DFT results

BSb in F-43m; r²SCAN+D3(BJ); volume per atom: 17.7 Å3/atom
ordered Hf0.25Zr0.25Ti0.5O2 in P-4m2, under biaxial strain of -2.4% in the (110) plane; DFT (r2SCAN); volume per atom: 12.5 Å3/atom
ordered W0.5Mo0.5PCl in P-6m2; PBE+D3(BJ); volume per atom: 16.7 Å3/atom
ordered AlTe0.5Se0.5 in R3m; PBE+D3(BJ); volume per atom: 27.4 Å3/atom
mercury antimonide (Hg3Sb2) in Pn-3m; SevenNet-l3i5 (machine-learned potential); volume per atom: 33.9 Å3/atom
rock-salt ScN in Fm-3m, +1% biaxial strain in the (001) plane; DFT-PBEsol; volume per atom: 11.3 Å3/atom [experiment: unstrained ScN (Fm-3m): volume = 10.94 Å³/atom (diffraction)]
Sn2Si4C3Ge3 in Cm; PET-OMat-S (machine-learned potential); volume per atom: 17.4 Å3/atom
ordered Sn0.1Si0.4Ge0.5 in R3m, under biaxial strain of +2% in the (11-20) plane; MACE-MPA-0 (machine-learned potential); volume per atom: 23.7 Å3/atom
V-Ga compound V3Ga in P6_3/mmc; SevenNet-0 (machine-learned potential); volume per atom: 14.2 Å3/atom
CuAu-ordered Ga0.5Al0.5N in P-4m2, under biaxial strain of +1.5% in the (110) plane; PBE+D3(BJ); volume per atom: 11.4 Å3/atom
alpha-WO3 in P4/nmm; DFT-PBEsol; volume per atom: 13.7 Å3/atom [experiment: volume = 13.83 Å³/atom (diffraction)]
Zn2GeSiN4 in P21; MACE-MPA-0 (machine-learned potential); volume per atom: 11.2 Å3/atom
Ta2CS in R-3m, under biaxial strain of -3.6% in the (10-10) plane; DFT (r2SCAN); volume per atom: 13.3 Å3/atom
Sc3IrC4 in Immm; DFT-PBEsol; volume per atom: 11.4 Å3/atom [experiment: Sc3IrC4 (C2/m): volume = 11.57 Å³/atom (diffraction)]
iron vanadium chromium oxide (Fe3V2CrO8) in R-3m; PBE+U; volume per atom: 11.3 Å3/atom
bismuth ruthenium iron oxide (Bi2RuFeO6) in R3, under biaxial strain of +2% in the (0001) plane; PET-OMat-S (machine-learned potential); volume per atom: 13.4 Å3/atom